formula; symmetry; system; theory; result; lab value
HgRhSrH; No. 187; -; GGA-PBEsol; magnetization M 0.00 μB/atom; -
Ru2TaSc; No. 225; -; GGA-PBEsol; volume 15.5 Å3/atom; -
Ti3O3N2; No. 63; -; r²SCAN with independent particles and HSE06's gap, at long wavelengths; "Δn(ω→0) in the IPA 0.291; independent-particle refractive index in the long-wavelength limit 2.62"; -
Li5AuN2; P6/mmm; -; r²SCAN; "crystal density 4.75 g cm⁻³; signed distance to the hull of all other phases (positive above) 41 meV per atom; crystal binding energy relative to isolated atoms 3.02 eV per atom"; -
CdAuLa; No. 189; -; r²SCAN; volume 25.2 Å3/atom; volume 24.74 Å³/atom (diffraction)
Ni2NdAs2; No. 139; NM calculation; r²SCAN; volume 16.6 Å3/atom; Ni2NdAs2 (P4/nmm): volume 16.15 Å³/atom (diffraction)
PtLi2P; No. 156; -; r²SCAN; ρ(300 K) for 8 nm × 8 nm wire from r2SCAN 20.3 μΩ-cm; -
BiRbF4; No. 166; -; r²SCAN; magnetization M 0.00 μB/atom; -